{"formula": "WMgO4", "sg": "Pbcn, #60", "measured": "WMgO4 (wolframite, P2/c): highest zone-centre phonon 916.8 cm⁻¹ (298 K, highest Raman-active mode, Ag; infrared modes not listed, Raman spectroscopy)", "xc": "r²SCAN", "remark": "without LO-TO splitting", "highest phonon wavenumber at q = 0 (without LO–TO splitting) [cm-1]": 945}
{"formula": "Au3Hf", "sg": "Pmmn, #59", "xc": "r²SCAN", "remark": "without LO-TO splitting", "highest phonon wavenumber at q = 0 (without LO–TO splitting) [cm-1]": 156}
{"formula": "InScCu2O4", "sg": "P-3m1, #164", "xc": "r²SCAN", "remark": "without LO-TO splitting", "highest phonon wavenumber at q = 0 (without LO–TO splitting) [cm-1]": 737}
{"formula": "MgSrBaSbAs", "sg": "Cmc2_1, #36", "xc": "r²SCAN+rVV10", "remark": "without LO-TO splitting", "highest phonon wavenumber at q = 0 (without LO–TO splitting) [cm-1]": 250}
{"formula": "orthorhombic AgSCN", "sg": "Pnnm, #58", "measured": "AgSCN (C2/c): highest zone-centre phonon 2150 cm⁻¹ (powder, Raman)", "xc": "r²SCAN", "remark": "without LO-TO splitting", "highest phonon wavenumber at q = 0 (without LO–TO splitting) [cm-1]": 2177}
{"formula": "SrBa2Te3", "sg": "P-3m1, #164", "xc": "r²SCAN+rVV10", "remark": "without LO-TO splitting", "highest phonon wavenumber at q = 0 (without LO–TO splitting) [cm-1]": 144}
{"formula": "ZrS3", "sg": "P2_1/m, #11", "measured": "highest zone-centre phonon 527 cm⁻¹ (298 K, Ag mode, Raman)", "xc": "r²SCAN+rVV10", "remark": "without LO-TO splitting", "highest phonon wavenumber at q = 0 (without LO–TO splitting) [cm-1]": 537}
{"formula": "FeSbP2O8", "sg": "P2_1/m, #11", "xc": "r²SCAN+U+rVV10", "remark": "without LO-TO splitting", "highest phonon wavenumber at q = 0 (without LO–TO splitting) [cm-1]": 1203}
{"formula": "Sc2CuAgO4", "sg": "P-6m2, #187", "xc": "r²SCAN", "remark": "without LO-TO splitting", "highest phonon wavenumber at q = 0 (without LO–TO splitting) [cm-1]": 723}
{"formula": "KMnCO3F", "sg": "P-6c2, #188", "xc": "r²SCAN+U", "remark": "without LO-TO splitting", "highest phonon wavenumber at q = 0 (without LO–TO splitting) [cm-1]": 1446}
{"formula": "CoCs2F6", "sg": "Fm-3m, #225", "xc": "r²SCAN+U", "remark": "without LO-TO splitting", "highest phonon wavenumber at q = 0 (without LO–TO splitting) [cm-1]": 626}
{"formula": "Ni4Sc3Si4", "sg": "Immm, #71", "xc": "r²SCAN", "remark": "without LO-TO splitting", "highest phonon wavenumber at q = 0 (without LO–TO splitting) [cm-1]": 401}
{"formula": "MgTeO3", "sg": "Pnma, #62", "xc": "r²SCAN", "remark": "without LO-TO splitting", "highest phonon wavenumber at q = 0 (without LO–TO splitting) [cm-1]": 715}
{"formula": "CrSb2S6", "sg": "C2/m, #12", "xc": "r²SCAN+rVV10", "remark": "without LO-TO splitting", "highest phonon wavenumber at q = 0 (without LO–TO splitting) [cm-1]": 364}
{"formula": "AlTiAu2", "sg": "Fm-3m, #225", "xc": "r²SCAN", "remark": "has imaginary modes; without LO-TO splitting", "highest phonon wavenumber at q = 0 (without LO–TO splitting) [cm-1]": 222}
{"formula": "V2Mg2CuO8", "sg": "P2_1/c, #14", "xc": "r²SCAN", "remark": "without LO-TO splitting", "highest phonon wavenumber at q = 0 (without LO–TO splitting) [cm-1]": 931}
{"formula": "PuF5", "sg": "I4/m, #87", "xc": "r²SCAN+rVV10", "remark": "without LO-TO splitting", "highest phonon wavenumber at q = 0 (without LO–TO splitting) [cm-1]": 589}
{"formula": "YSAG (Al3Sc2Y3O12)", "xc": "r²SCAN", "remark": "without LO-TO splitting", "highest phonon wavenumber at q = 0 (without LO–TO splitting) [cm-1]": 832}
{"formula": "Cu3ZnO6H6Cl2", "sg": "R-3m, #166", "xc": "r²SCAN", "remark": "without LO-TO splitting", "highest phonon wavenumber at q = 0 (without LO–TO splitting) [cm-1]": 3503}
{"formula": "CuCs2Cl4", "sg": "Pnma, #62", "xc": "r²SCAN+rVV10", "remark": "without LO-TO splitting", "highest phonon wavenumber at q = 0 (without LO–TO splitting) [cm-1]": 302}
{"formula": "Li2SeO4·H2O", "sg": "P2_1, #4", "xc": "r²SCAN", "remark": "without LO-TO splitting", "highest phonon wavenumber at q = 0 (without LO–TO splitting) [cm-1]": 3653}
{"formula": "rock-salt LiCl", "sg": "Fm-3m, #225", "measured": "LiCl (Fm-3m): highest zone-centre phonon 201 cm⁻¹ (film, far-infrared transmission)", "xc": "r²SCAN", "remark": "without LO-TO splitting", "highest phonon wavenumber at q = 0 (without LO–TO splitting) [cm-1]": 192}
{"formula": "edgarbaileyite (Hg6Si2O7)", "xc": "r²SCAN", "remark": "without LO-TO splitting", "highest phonon wavenumber at q = 0 (without LO–TO splitting) [cm-1]": 1120}
{"formula": "CaCu(AsO4)(OH)", "sg": "P212121", "xc": "r²SCAN", "remark": "without LO-TO splitting", "highest phonon wavenumber at q = 0 (without LO–TO splitting) [cm-1]": 3295}